DFT results

- tetragonal AlPN2 [P-4m2, #115], at the lattice parameters of AlBN2: GGA-PBE theoretical E_gap 0.0 eV
- low quartz (SiO2), +1% (0001) biaxial strain: PBE+D3(BJ) theoretical E_gap 5.8 eV; vs lab value: unstrained SiO2 (quartz, P3121): band gap = 9.0 eV (approximate)
- GaBPSb [P3m1], at 1.5 GPa: r²SCAN theoretical E_gap 0.9 eV
- hexagonal H2CdO2, -1% (0001) biaxial strain: PBEsol+D3(BJ) theoretical E_gap 1.6 eV; vs lab value: H2CdO2 (P-3m1): band gap = 4.45 eV (nanostructure, 40 nm, optical absorption)
- w-BN, at 3 GPa: r²SCAN+D3(BJ) theoretical E_gap 5.7 eV; vs lab value: BN (hexagonal, P63/mmc) at ambient pressure: band gap = 5.96 eV
- cubic LaI2 [Fm-3m, #225]: r²SCAN theoretical E_gap 0.0 eV; vs lab value: LaI2 (I4/mmm): band gap = 0 eV (metallic, no gap)
- rhombohedral RbO3Br [R3m, #160]: HSE06@PBE theoretical E_gap 5.2 eV
- tetragonal ordered Na0.5Li0.5Cl [P4/mmm, #123]: HSE theoretical E_gap 7.0 eV